Calculated properties

When SrCaRu₂O₆ [Imm2, orthorhombic] is calculated with WC (remark: doubtful: it includes the strain energy of another functional's geometry), the ΔEf is -2.1 eV/atom.
We ran SevenNet-l3i5 (machine-learned potential) on Ti₂V₄TaNbSi₈ [Amm2, orthorhombic] (uniaxial strain ∥ [100]: -2.4%, transverse dimensions constant) (remark: doubtful: it relaxed to a cell whose proportions differ from the given one's by over 8%) and found that its elastic strain energy is 9.192 meV atom⁻¹ and its tension-positive uniaxial stress is -8.807 GPa.
We ran DFT-PBE on CsKNO8I [I-4m2] (+1.2% uniaxial strain along [110]) and found that its a-axis length is 5.852 Å, its c lattice constant is 13.74 Å, its theoretical density is 3.112 g/cm3, its average nearest-neighbor distance is 1.818 Å, its smallest first-neighbour distance of cesium is 3.219 Å and its d_max from Cs to its first coordination shell is 3.443 Å.
When Co2Al5 [P63/mmc] (-1.5% biaxial strain in the (0001) plane) is calculated with PET-OMAD-S (machine-learned potential), the atomic volume is 13 Å3/atom. As measured, unstrained Co2Al5 (P63/mmc) has a volume of 13.67 Å³/atom (diffraction).
We ran PBE+D3(BJ) on NbW₃S₂Se₆ [Cm, monoclinic] and found that its ΔEf is -0.7 eV/atom.
When WMo₃Se₂Te₆ [P3m1, trigonal] ((0001) biaxial strain, ε = +1.5%) is calculated with rev-vdW-DF2, the atomic volume is 25 Å3/atom.
When W [Im-3m] is calculated with DFT (LDA), the atomic volume is 15 Å3/atom. When W (Im-3m) is measured, the volume is 15.85 Å³/atom (298 K, diffraction).
We ran DFT-PBEsol on Ti2CrN3 [C2/m] and found that its polycrystalline longitudinal elastic wave velocity vl is 9.587 km/s, its polycrystalline shear wave velocity is 5.588 km/s and its Debye temperature (elastic) is 889.0 K.
When Ba₂Ti₂N₃F₃ [Cm, monoclinic] ((010) biaxial strain, ε = +1.6%) is calculated with DFT-PBE, the a-axis length is 5.895 Å, the b-axis length is 5.778 Å, the c lattice constant is 9.108 Å, the theoretical density is 5.024 g/cm3, the average nearest-neighbor distance is 2.114 Å and the smallest first-neighbour distance of fluorine is 2.079 Å.
When stannite-type Cu₂ZnGeTe₄ (biaxially strained by +2.4% in the (001) plane, cell otherwise fixed) is calculated with PBE+D3(BJ), the calculated bandgap energy is 0.0 eV.
When PbSrHf2O6 [Pmm2] is calculated with DFT-PBEsol, the calculated bandgap energy is 3.4 eV.
When Zr₂VN₃ [Immm, orthorhombic] is calculated with DFT-PBEsol, the net spin moment is 0.2 μB per atom.
We ran HSE06@PBE on Al₆P₅As [P3m1, trigonal] and found that its calculated minimum direct energy gap is 3.027 eV.
When HfZrNb₂O₈ [Pm, monoclinic] is calculated with MACE-MPA-0 (machine-learned potential), the G_Hill is 56.31 GPa and the modulus of elasticity (Hill average) is 150.1 GPa.
We ran GFN1-xTB (tight binding) on Al₄P₃As [Cm, monoclinic] (remark: without LO-TO splitting) and found that its highest optical phonon frequency at Γ is 395 cm-1.
When Ta₂O₅ [C2/m, monoclinic] (relaxed from C2) is calculated with HSE06@PBE, the calculated minimum direct energy gap is 5.137 eV. Experiment gives Ta2O5 (Amm2) a band gap of 4.0 eV (powder, diffuse reflectance).
When YGa₃ [Pm-3m, cubic] is calculated with DFT (LDA), the atomic volume is 18 Å3/atom.
We ran WC on SnGeO₄ [Cmmm, orthorhombic] (uniaxial strain ∥ [010]: -1.5%) and found that its calculated minimum direct energy gap is 0.607 eV.
We ran rigid-ion Morse (force field) on Li2MgSi2O6 [R-3] (at 6 GPa) and found that its atomic volume is 9 Å3/atom.
When InSn [P6₃/mmc, hexagonal] is calculated with PBE+D3(BJ), the lowest Γ-point phonon frequency excluding acoustic modes (imaginary reported as negative) is 73.21 cm-1.
We ran GW (G0W0@PBE) on Ca3SbN [Pm-3m] and found that its calculated bandgap energy is 0.8 eV.
We ran rev-vdW-DF2 on Mo₄S₂SeTe₅ [P3m1, trigonal] (remark: doubtful: the gap is so narrow that the bands may be crossed or inverted) and found that its calculated minimum direct energy gap is 0.123 eV.
We ran bond-order (force field) on GaAs (biaxially strained by +1.5% in the (110) plane, cell otherwise fixed) and found that its lowest Γ-point phonon frequency excluding acoustic modes (imaginary reported as negative) is 294.2 cm-1.
We ran DFT-PBEsol on Ag₃Al₅ [Amm2, orthorhombic] (uniaxial strain ∥ [001]: +1.5%) and found that its atomic volume is 16 Å3/atom.